Task: estimate the r²SCAN+D3(BJ) result for Sc2S3 (R-3) (at 1.5 GPa).
Answer: V/N 20.9 A^3/atom

Task: estimate the r²SCAN result for Ca6GeO8 (Fm-3m).
Answer: V/N 13.8 A^3/atom

Task: estimate the HSE06 result for CsRb₂Ir₃S₆ (Cm) (biaxially strained by -1% in the (001) plane).
Answer: V/N 21.2 A^3/atom

Q: What does rSCAN give for copper thiophosphate (Cu₃PS₄) (P-43m)?
A: The V/N is 17.2 A^3/atom.
Experimentally, Cu3PS4 (Pmn21) has a volume of 17.52 Å³/atom (diffraction).